PbSiC2 (Pmm2) (at 1 GPa) was studied in LDA, where its volume equals 14.5 Å3/atom. orthorhombic Pd₄In (Imma, #74) was studied in MACE-MPA-0 (machine-learned potential), where its volume equals 16.6 Å3/atom. Within PBEsol, orthorhombic VRuCoSi₃ (Pmm2, #25) is found to have a volume of 13.9 Å3/atom. Within HSE06+D3, C10H4F2O2Se (Pnma) is found to have a volume of 11.8 Å3/atom. BaSiO3 (P212121) (at 6 GPa) was studied in rigid-ion Morse (force field), where its volume equals 14.5 Å3/atom. Within SevenNet-l3i5 (machine-learned potential), orthorhombic Cd₂Y₄Au₄ZnAgIn₆ (Imm2, #44) is found to have a volume of 22.8 Å3/atom. Within PBEsol, monoclinic Ti₆VAl₅ (P2/m, #10) is found to have a volume of 15.6 Å3/atom. tetragonal Ta₂V₂NbCr₇Mo₄ (I4̄2m, #121) was studied in SevenNet-l3i5 (machine-learned potential), where its volume equals 14.3 Å3/atom. trigonal Ga₄NP₂As (P3m1, #156) was studied in PET-OMAD-S (machine-learned potential), where its volume equals 18.4 Å3/atom. Within r²SCAN, tetragonal Ru₃RhNiAl₅ (P4mm, #99) is found to have a volume of 13.0 Å3/atom. CuAu-ordered Ga2PAs (P-4m2) (-2% biaxial strain in the (001) plane) was studied in LDA, where its volume equals 20.6 Å3/atom. Within PBEsol, orthorhombic PbS (Amm2, #38) (+0.5% biaxial strain in the (001) plane) is found to have a volume of 28.9 Å3/atom. Experiment gives unstrained PbS (Fm-3m) a volume of 25.98 Å³/atom (200 K, diffraction).